Simulation summary

Within HISS, Ba2ZnSn(010) in P2_1/m, No. 11 (t_film = 12.0 Å) is found to have an ionization potential of 2.74 eV.

Within r2SCAN meta-GGA, MoGeO2(11-20) in R-3m, No. 166 (t_film = 4.2 Å) is found to have a mean distance to the nearest neighbour of 2.051 Å, a distance between the film's outermost nuclei of 2.953 Å and a shortest distance between two atoms of 1.996 Å.

MnGaAl2 in I4/mmm, No. 139 was studied in SOGGA, where its density of states within about 0.2 eV of the Fermi level equals 0.346 states/eV per atom, its mean Fermi velocity equals 3.951 10⁵ m/s, its spin polarisation near the Fermi level equals 57.13 % and its largest spin moment on one atom equals 2.054 μB.

Within r2SCAN meta-GGA, HfIrCoIn(110) in F-43m, No. 216 (t_film = 9.0 Å) is found to have a net magnetic moment of 0.27 μB per atom.

Within r2SCAN meta-GGA, Fe5Co in P2/m, No. 10 is found to have a net magnetic moment of 2.49 μB per atom.

Fe3CoNi(110) in P4mm, No. 99 (t_film = 6.9 Å) was studied in r2SCAN meta-GGA, where its density of states within about 0.2 eV of the Fermi level equals 0.880 states/eV per atom, its spin polarisation near the Fermi level equals -65.58 % and its largest spin moment on one atom equals 3.132 μB.

Within HISS, neutral interstitial Ga in Ba2Ga7Sn in P-4m2, No. 115 (30-atom simulation cell) is found to have a density of states within about 0.4 eV of the Fermi level of 0.215 states/eV per atom.

Within DFT (PBEsol), ordered Cs0.5K0.5ZnSb0.25P0.75 in Cm, No. 8 is found to have a volume of 27.4 Å³ per atom.

Mo on the Ta site in KNaLaTaO5 in P4/nmm, No. 129 (site fraction 1/4) was studied in DFT (PBEsol), where its net spin moment of the cell equals 1 μB.

Within r2SCAN+rVV10, Ge substituting for Tl in CaTl2O4 in Cmcm (1 in 12) is found to have a substitution energy of -2.30 eV.

Within SG4, C substituting for N (next to 1 Al and 3 In) in InAlN2 in R3m (1 in 16) is found to have a substitution energy of 3.52 eV.

TaNb2Se6H3 in Cm, No. 8 was studied in HSE06+D3, where its mean distance from Ta to its 3 nearest neighbours equals 1.965 Å and its mean distance from Nb to its 3 nearest neighbours equals 1.954 Å.

Mg on the Pd site (site 2 of 2) in alpha-NbPd3 (site fraction 1/27) was studied in HSE06 hybrid DFT, where its substitution energy equals 0.67 eV.

Within DFT (PBEsol), Co3Ag3Cu(11-20) in R3m, No. 160 (t_film = 4.0 Å) is found to have a surface energy of 1.60 J/m².

Within r2SCAN meta-GGA, FrAgSnF6 in P312, No. 149 is found to have an elastic constant C44 of 9.54 GPa, a Poisson's ratio (Hill average) of 0.400, a longitudinal speed of sound in a polycrystal of 2.466 km/s, a transverse speed of sound in a polycrystal of 1.005 km/s and an elastic Debye temperature of 120.1 K.

Pd5Au4Bi(110) in P4/mmm, No. 123 (t_film = 9.5 Å) was studied in r2SCAN meta-GGA, where its density of states within about 0.2 eV of the Fermi level equals 0.493 states/eV per atom.

Within DFT (PBEsol), Sc6MnGa5 in Immm is found to have a theoretical band gap of 0.00 eV.

Y3MnAl3Ge2(10-10) in P-62m, No. 189 (t_film = 17.9 Å) was studied in HSE06 hybrid DFT (remark: not the ground state; doubtful: it includes the strain energy of another functional's geometry), where its surface energy equals 1.25 J/m².

Ba3Pd7In2(100) in C2/m, No. 12 (t_film = 14.0 Å) was studied in PET-MAD-S 1.6 (machine-learned potential), where its surface energy equals 0.90 J/m².

Within r2SCAN meta-GGA, La4AsTe3(10-10) in R-3m, No. 166 (t_film = 6.4 Å) is found to have a theoretical band gap of 0.00 eV.

ordered CdS0.2Te0.6Se0.2 in Cm, No. 8 was studied in r2SCAN meta-GGA, where its density of states within about 0.4 eV of the Fermi level equals 0.285 states/eV per atom.

Within HSE06 hybrid DFT, Te substituting for Ag in orthorhombic AgCNS in Pnnm (1 in 8) is found to have a theoretical widest gap near the Fermi level of 2.187 eV, a theoretical gap between filled and empty levels of 0.894 eV, a net spin moment of the cell of 1 μB and a largest spin moment on one atom of 0.383 μB. As measured, AgCNS (C2/c) has a band gap of 3.4 eV (powder, nanostructure, diffuse reflectance).

Within MACE-MPA-0 (machine-learned potential), W on the Mo site (site 3 of 3) in Mo7CrN8 in P3m1, No. 156 (site fraction 1/14) (remark: doubtful) is found to have a substitution energy of 0.33 eV.

Ca4YIn5(110) in P4/mmm, No. 123 (t_film = 8.0 Å) was studied in DFT (PBEsol) (remark: doubtful: the cells may differ in a second way, such as a distortion that only some of them made, so their differences needn't come from the stated change), where its work function equals 3.59 eV.

Within r2SCAN meta-GGA, a neutral P vacancy (next to 2 Al and 2 Ga) in ordered Ga0.75Al0.25P0.5Sb0.5 in Amm2, No. 38 (32-atom simulation cell) is found to have a mean outward shift of the defect site's first shell of neighbours of -0.299 Å and a largest shift of a host atom of 0.572 Å.

Within rev-vdW-DF2, Al on the Si site (site 9 of 10) in SnGeSi10 in P3m1, No. 156 (site fraction 1/40) (remark: doubtful: it includes the strain energy of another functional's geometry) is found to have a substitution energy of 0.12 eV.

Within DFT (PBEsol), Se on the Cl site in Na2H4BO4Cl in P4/nmm, No. 129 (site fraction 1/4) is found to have a net spin moment of the cell of 1 μB and a largest spin moment on one atom of 0.429 μB.

Within DFT (PBEsol), a neutral F vacancy (site 3 of 3) in ScInCrF6 in C2, No. 5 (27-atom supercell, elemental reference states) is found to have a formation energy of 5.47 eV.

A neutral S vacancy (next to 1 Hf and 2 V) in a sheet of Hf2VS4Te2 (27-atom supercell, elemental reference states) was studied in HSE06 hybrid DFT (remark: doubtful: it includes the strain energy of another functional's geometry), where its formation energy equals 1.43 eV.

Within HSE06 hybrid DFT, Be substituting for Ni in L12 Ni3Fe in Pm-3m (1 in 24) (remark: doubtful) is found to have a net spin moment of the cell of 46.65 μB.

VPdAg in C2/c, No. 15 was studied in DFT (PBEsol), where its lattice constant a equals 4.759 Å, its lattice constant b equals 8.209 Å, its lattice constant c equals 4.744 Å, its density equals 10.12 g/cm³, its mean distance to the nearest neighbour equals 2.683 Å and its mean distance from Ag to its 12 nearest neighbours equals 2.743 Å.

Hf2ZrTiAsS7 in P1, No. 1 (far configuration) was studied in r2SCAN+D3(BJ), where its theoretical widest gap near the Fermi level equals 0.302 eV and its theoretical gap between filled and empty levels equals 0.000 eV.